First-principles data

Task: estimate the HSE06 result for LaBiCl6 [C2/m, No. 12].
Answer: calculated energy gap 4.7 eV

Task: estimate the r2SCAN result for V12RuGa3 [Pmmm, No. 47].
Answer: calculated energy gap 0.0 eV

Q: What does HSE06 give for Sr3YFe2O8 [Cm, No. 8]?
A: The calculated energy gap is 1.1 eV.

Q: What does HSE06 give for C4H6O3 [P21/c]?
A: The calculated energy gap is 6.3 eV.

Q: What does HSE06 give for HgCdSeS [R3m, No. 160]?
A: The calculated energy gap is 0.7 eV.

Q: What does HSE06 give for Rb2CuCdF6 [P4/mmm]?
A: The calculated energy gap is 3.8 eV.

Q: What does HSE06 give for Na3La2PaSe6 [C2/m, No. 12]?
A: The calculated energy gap is 0.0 eV.

Q: What does HSE06 give for C28H28N2O4 [P-1]?
A: The calculated energy gap is 3.4 eV.

Task: estimate the HSE06 result for BiCdI [P2_1/m, No. 11].
Answer: calculated energy gap 1.1 eV

Q: What does HSE06 give for Rb2NaLaCl6 [P2_1/c, No. 14]?
A: The calculated energy gap is 6.8 eV.

Q: What does HSE06 give for C16H12N6O2 [P21/c]?
A: The calculated energy gap is 4.3 eV.

In the lab, CsLiMoO4 (F-43m) shows an optical gap of 4.2 eV (single crystal, optical absorption edge).
Q: What does HSE06 give for cubic caesium lithium molybdate?
A: The calculated energy gap is 6.0 eV.